Calculated properties

compound	symmetry	system	theory	remark	result	experiment
Mn-Co-Ga compound Mn<sub>3</sub>Co<sub>4</sub>Ga	I4/mmm, no. 139	(114) facet	r²SCAN	-	surface energy σ 2.2 J m-2	-
zirconium niobium carbide ZrNbC<sub>2</sub>	R-3m, no. 166	-	r²SCAN with the coupling to phonons	-	linear specific heat coefficient at the r2SCAN level 4.67 mJ/(mol K²)	-
Zn<sub>3</sub>SeS<sub>2</sub>	Cc, no. 9	-	r²SCAN+rVV10	-	magnetization M 0.0 μB per atom	-
Ag2In2GeS6	Cc	-	r²SCAN+rVV10	-	a-axis lattice thermal conductivity at 300 K (r2SCAN, phonon BTE) 0.72 W/(m K); r2SCAN lattice thermal conductivity κ<sub>L</sub> in the b direction at 300 K from the phonon Boltzmann equation 0.52 W/(m K); κ<sub>L</sub> along c at 300 K (r2SCAN-BTE) 0.76 W/(m K); MFP below which phonons contribute 50% of κ<sub>lat</sub> at 300 K (r²SCAN, BTE) 44.6 nm; direction-averaged phonon thermal conductivity of the isotopically pure crystal at 300 K from the Boltzmann transport equation with r2SCAN 0.66 W/(m K); 4-phonon to total scattering rate ratio for heat-carrying modes (phonon BTE, r2SCAN, 300 K) 21.9 %	-
Mg8Mn3O11	R-3m	-	r²SCAN+U, with HSE06's ε∞	-	highest Γ-point phonon frequency including LO–TO splitting 697 1/cm; 1/ε<sub>∞</sub> − 1/ε_0 0.216	-
Hf-Ta compound HfTa<sub>2</sub>	P6<sub>3</sub>/mmc, no. 194	(10-10) facet	r²SCAN	-	surface energy σ 2.1 J m-2	-
ordered Ga<sub>0.25</sub>Al<sub>0.75</sub>As	P-43m, no. 215	-	r²SCAN	-	crystal density 4.10 g cm⁻³; decomposition energy (negative if stable) 3 meV per atom; cohesive energy E<sub>c</sub> 3.71 eV/atom	-
Gd-Pt compound Gd<sub>3</sub>Pt	Pnma, no. 62	-	Meep, on r²SCAN	-	dense-line contrast of the mask 95.4 %; mask's best-focus shift between two pitches 9.9 nm	-
magnesium hafnium nitride MgHf<sub>3</sub>N	Cmcm, no. 63	-	r²SCAN, intrinsic part, bands filled at 300 K	-	σ<sub>SH</sub> (r2SCAN, spin ∥ spin current) 130 ħ/e S/cm; r2SCAN SHC -204 ħ/e S/cm	-
BaGa2B2O7	Cmcm	-	r²SCAN	-	r2SCAN Boltzmann-transport lattice thermal conductivity κ<sub>l</sub> along the best-conducting direction at 300 K 4.77 W/(m K)	-
sillimanite (Al<sub>2</sub>SiO<sub>5</sub>)	-	-	Boltzmann equation in r²SCAN+rVV10	-	proportion of κ<sub>L</sub> due to wave-like phonon tunnelling at 300 K (Boltzmann equation, r2SCAN) 4.30 %; ratio of maximum to minimum directional lattice thermal conductivity at 300 K from the Boltzmann transport equation with the r2SCAN functional 2.23; lattice thermal conductivity along the least conductive direction at 300 K (BTE, r2SCAN) 12.54 W/(m K); average phonon broadening relative to mode frequency at 300 K from the BTE with the r2SCAN functional 0.85 %; average lattice thermal conductivity at 300 K (r2SCAN+rVV10) 18.3 W/(m K)	thermal conductivity 9.09 W/(m K) (sillimanite, polycrystal, 298 K)
holmium scandium selenide Ho<sub>6</sub>ScSe<sub>8</sub>	Fm-3m, no. 225	-	r²SCAN	-	unscreened plasma frequency ω<sub>p</sub> from the r²SCAN functional 4.39 eV; electrical resistivity of a square nanowire 8 nm wide at 300 K (r2SCAN) 44.8 μΩ·cm; resistivity due to phonon scattering at 77 K, calculated with Ziman's formula 7.18 μΩ·cm; τ<sub>Drude</sub> (300 K, r2SCAN) 7.1 fs; temperature coefficient of the phonon-limited resistivity at 300 K in r2SCAN 0.347 % per K; ratio of the largest to the smallest principal resistivity calculated with r2SCAN 1.00	-
strontium cadmium oxide SrCd<sub>3</sub>O<sub>4</sub>	Cmmm, no. 65	gap: G0W0, wavelength: 589, thickness: 500	G₀W₀@r²SCAN	-	calculated E<sub>g</sub> (G0W0, target gap for shifting the spectrum) 1.51 eV	-
MoZn7	Fm-3m	-	r²SCAN	-	mean atomic volume 14 Å^3/atom	-
scandium gallium telluride Sc<sub>10</sub>Ga<sub>3</sub>Te<sub>3</sub>	P-62m, no. 189	-	r²SCAN+rVV10	-	highest magnetic moment on any atom 0.18 Bohr magnetons; magnetization 0.00 T; absolute spin polarisation at the Fermi level 0.00 %; E(lowest non-FM order) − E(FM) -4 meV per magnetic atom	-
Mg-Hg compound MgHg<sub>2</sub>	I4/mmm, no. 139	-	r²SCAN	-	magnetization M 0.0 μB per atom	-
HgCuAgSiS<sub>4</sub>	I-4, no. 82	(001) facet	r²SCAN+rVV10	may be polar	surface energy σ 1.2 J m-2	-
barium magnesium sulfide Ba<sub>2</sub>MgS<sub>3</sub>	Pnma, no. 62	-	evGW0 from r²SCAN	-	minimum vertical QP gap in eigenvalue-only self-consistent GW with fixed W (evGW0) 4.21 eV	-
Sc2HfN3	P-3m1	-	PBEsol	-	line resistivity at 8 nm linewidth and 300 K (square cross-section, spin-orbit effects included) 27.7 μΩ·cm	-
samarium magnesium sulfide Sm<sub>2</sub>MgS<sub>4</sub>	Fd-3m, no. 227	-	r²SCAN+rVV10	4f moments left out	magnetization M 0.0 μB per atom	-
GaVF6	R-3	-	r²SCAN+rVV10	the magnetic order is undecided	magnetization M 0.2 μB per atom	-
Mg<sub>2</sub>OS	Pmmn, no. 59	(001) facet	r²SCAN	-	surface energy σ 0.7 J m-2	-
β-Ga2O3	C2/m	-	PBEsol, Reuss's bound at 300 K	-	B<sub>R</sub> (300 K, PBEsol) 163.4 GPa	bulk modulus 182.6 GPa (single crystal, resonant ultrasound spectroscopy)
MgCu<sub>2</sub>GeTeSe<sub>3</sub>	Cm, no. 8	(20-1) facet	r²SCAN	may be polar	surface energy σ 0.5 J m-2	-